Computed values

In experiments on CsCl (Pm-3m), the Debye temperature is 159 K (CsCl structure, 298 K, from elastic constants). HSE06+D3 predicts that alpha-cesium chloride has a TD of 174 K.
Experiment gives NiYGe3 (Cmmm) a Debye temperature of 236 K (from the heat capacity, on a single crystal). HSE06+D3 gives NiYGe3 (space group Cmmm) a TD of 433 K.
In experiments on Mo (Im-3m), the Debye temperature is 460 K (bcc). r2SCANh predicts that Mo (space group Im-3m) has a TD of 489 K.
In the lab, Ru (P63/mmc) shows a Debye temperature of 600 K (hexagonal, approximate). HSEsol gives ruthenium a TD of 613 K.
Experiment gives Nb2CAs (P63/mmc) a Debye temperature of 520 K (211 MAX phase, calorimetric). HSEsol predicts that Nb2CAs MAX phase (space group P63/mmc) has a TD of 590 K.
Measurements on NbC (Fm-3m) find a Debye temperature of 761 K (NaCl type, calorimetric). PBE0 predicts that B1 niobium carbide has a TD of 808 K.
Measurements on PtSb2 (Pa-3) find a Debye temperature of 325 K (single crystal, 300 K, calorimetric, approximate, heat capacity). PBE0 gives pyrite-type platinum diantimonide a TD of 321 K.
When K4Si23 (Pm-3n) is measured, the Debye temperature is 577 K (type-I clathrate). HSE06 predicts that type-I clathrate K4Si23 has a TD of 593 K.
When Bi2O3 (P21/c) is measured, the Debye temperature is 316 K (α). B3LYP gives alpha-Bi2O3 (space group P21/c) a TD of 207 K.
Measurements on Lu (P63/mmc) find a Debye temperature of 166 K (hcp, calorimetric). r2SCAN0 gives Lu (space group P63/mmc) a TD of 222 K.
As measured, Eu (bcc, Im-3m) has a Debye temperature of 127 K. r2SCANh gives Eu (space group Im-3m) a TD of 131 K.
Measurements on EuTe (Fm-3m) find a Debye temperature of 189 K (NaCl type, from elastic constants). B3LYP gives rock-salt EuTe (space group Fm-3m) a TD of 185 K.
Experiment gives CuGaSe2 (I-42d) a Debye temperature of 275 K (chalcopyrite). HSEsol gives chalcopyrite copper gallium diselenide a TD of 289 K.
Measurements on FeCr2S4 (Fd-3m) find a Debye temperature of 250 K (cubic spinel, Moessbauer Debye temperature, Moessbauer spectroscopy). r2SCAN0 predicts that spinel iron chromium sulfide has a TD of 423 K.
HSEsol gives OsCa3LiO6 (space group R-3c) a TD of 510 K.
Experiment gives Cu2GeS3 (Cc) a Debye temperature of 254 K (300 K). B3LYP gives monoclinic copper germanium sulfide (space group Cc) a TD of 350 K.
In experiments on ZnSb (Pbca), the Debye temperature is 225 K (orthorhombic, 80 K). r2SCAN0 predicts that CdSb-type zinc monoantimonide has a TD of 279 K.
HSEsol gives Sn2Co3S2 (space group R-3m) a TD of 374 K.
Measurements on CuFeS2 (I-42d) find a Debye temperature of 294 K (chalcopyrite). HSE06 predicts that CuFeS2 (space group I-42d) has a TD of 317 K.
In experiments on Sm (R-3m), the Debye temperature is 169 K (compiled low-temperature limit). HSE06+D3 gives α-samarium (space group R-3m) (remark: perhaps far from converged in the k-mesh) a TD of 188 K.
Measurements on Nd2Zr2O7 (Fd-3m) find a Debye temperature of 514 K (pyrochlore, powder, calorimetric, heat capacity). r2SCAN0 gives pyrochlore neodymium zirconate a TD of 548 K.
When CrSb2 (Pnnm) is measured, the Debye temperature is 290 K (marcasite/loellingite type, 90 K, calorimetric, maximum of the temperature-dependent Debye temperature). HSEsol predicts that CrSb2 (space group Pnnm) has a TD of 297 K.
When KCl (Fm-3m) is measured, the Debye temperature is 224 K (273 K, from elastic constants). HSE06+D3 gives potassium chloride a TD of 245 K.
In experiments on CrB2 (P6/mmm), the Debye temperature is 690 K (calorimetric, corrected for antiferromagnetic magnon contribution, low-temperature heat capacity). HSE06+D3 predicts that AlB2-type CrB2 (space group P6/mmm) has a TD of 1092 K.